DFT results

crystal & space group & case & method & remark & result & experiment \\
\hline
orthorhombic HfTiN & Pmn2$_1$, orthorhombic & - & PET-OMAD-S (machine-learned potential) & - & frequency of the lowest Γ-point optical mode (negative values denote imaginary frequencies) 111.0 cm⁻¹ & - \\
orthorhombic PtPdSi$_2$ & Pmc2$_1$, orthorhombic & arsenic substituting for silicon (As$_\text{Si}$) (next to 4 Pd, 2 Pt and 2 Si), under +2.4% of biaxial strain in the (010) plane (on the ordered crystal's own axes), 25% As & GGA-PBEsol & - & unit cell dimension a 3.616 Å; lattice parameter b 5.990 Å; c-axis lattice parameter 5.680 Å; average nearest-neighbor distance at the 8-coordinate dopant site 2.679 Å; relative change in volume per atom 2.140 % & - \\
orthorhombic MoReS$_4$ & Pmma, orthorhombic & 2D slab, 1 layer & vdW-DF2 & - & cleavage energy 0.4 J m-2 & - \\
NbTiN2 & P3m1 & (11-20) surface, 8.0 Å film & GGA-PBE & - & density of states within about 0.2 eV of the Fermi energy 0.597 states/eV per atom & - \\
tetragonal Li$_4$BaN$_2$ & I4$_1$/amd, tetragonal & - & GGA-PBE & doubtful & static k value 15 & - \\
monoclinic niobium diarsenide & C2/m, monoclinic & - & GGA-PBEsol & - & unit cell dimension a 9.334 Å; lattice parameter b 3.362 Å; c-axis lattice parameter 7.770 Å; ρ 7.591 g/cm^3; avg. NN distance r$_{NN}$ 2.597 Å; conventional-cell β 119.4 deg & a = 9.402, b = 3.395, c = 7.821 Å (powder X-ray diffraction, on the paper's own axes), density 7.41 g/cm³ (monoclinic) \\
hexagonal tantalum diselenide & P6$_3$/mmc, hexagonal & - & optB88-vdW & - & formation enthalpy -0.8 eV atom⁻¹ & - \\
tetragonal CoCuAl$_2$ & P4/mmm, tetragonal & (110) face, 6.1 Å film & GGA-PBEsol & - & avg. NN distance r$_{NN}$ 2.456 Å; slab thickness between the outermost nuclei 4.203 Å; minimum distance between any two atoms 2.379 Å & - \\